Simulation summary

| Crystal | Space group | System | experiment | Functional | Volume per atom [Å³ per atom] |
|---|---|---|---|---|---|
| wurtzite HgS | - | - | HgS (F-43m): volume 25.05 Å³/atom (diffraction) | Stillinger-Weber (force field) | 25.1 |
| CuInTe2 | I-42d | - | volume 29.33 Å³/atom (diffraction) | PET-OMAD-S (machine-learned potential) | 29.7 |
| Cr3Si | Pm-3n | -3% biaxial strain in the (111) plane | unstrained Cr3Si (Pm-3n): volume 11.81 Å³/atom (diffraction) | PET-OMAD-S (machine-learned potential) | 10.7 |
| CuGa2AsS2 | I-4m2 | ε_[100] = -2%, uniaxial | - | HISS | 19.7 |
| InGaTe | P3m1 | ε_[0001] = -2%, uniaxial | - | r2SCAN meta-GGA | 27.5 |
| Cd2SnPbBi4 | I-4 | - | - | MS-B86bl | 39.2 |
| Ni2Cu2Al | I4/mmm | -2% biaxial strain parallel to (001) | - | r²SCAN+rVV10 | 11.2 |
| Cu2InGaTe2Se2 | P1 | - | - | r²SCAN+D4 | 25.5 |